[TASK] GaAlCl6 (P-31m): calculated TASK band gap indirectness (E_dir − E_g) = 0.00 eV
[r²SCAN+rVV10] CdI2-type MgBr2: ΔE_f = -1.71 eV atom⁻¹ [observed: formation enthalpy = -524.5 kJ/mol (298 K)]
[r2SCAN] Ho5Tm3Ir2In2 (F-43m): shear modulus G = 34 GPa, elastic modulus = 88 GPa
[r2SCAN] Ac4Be3O9 (I213): incompressibility = 118 GPa
[r²SCANh] NiW4S8 (P63mc): ΔE_f = -0.79 eV atom⁻¹
[r2SCAN] Ca7Ag24PdF48 (Cm): atomic volume = 15.8 Å^3/atom
[HSEsol] K40Cu7GaO16Se8 (Imm2): calculated band gap including spin-orbit coupling = 1.98 eV, ρ = 2.58 g/cm^3, E_compound − E_competing phases = 20 meV per atom
[optB86b-vdW] realgar (As4S4): atomic volume = 24.6 Å^3/atom [observed: volume = 24.95 Å³/atom (293 K, diffraction)]
[r²SCAN+D4] HfS2 (Fd-3m): ΔE_f = -1.81 eV atom⁻¹
[r2SCAN] Y7H2O7F5 (P-1): atomic volume = 13.0 Å^3/atom
[r²SCAN+rVV10] Mg2HfO4 (P4122): atomic volume = 11.6 Å^3/atom
[RPBE] YNiAl (Pnma), (101) surface (remark: on (101), next to Al, Ni and Y): RPBE energy of N2 fragments coadsorbed on neighboring sites = -1.77 eV
[r²SCAN+rVV10] (SF6)(F2) (P-1): incompressibility = 10 GPa
[r2SCAN] Na2Ta5C6 (R-3m): atomic volume = 13.2 Å^3/atom
[r2SCAN] Fe2VSi (Ama2): atomic volume = 11.8 Å^3/atom [observed: Fe2VSi (Fm-3m): volume = 11.15 Å³/atom (diffraction)]
[r2SCAN] Sc6Ni12IrPt3Si7 (R3m): ΔE_f = -0.83 eV atom⁻¹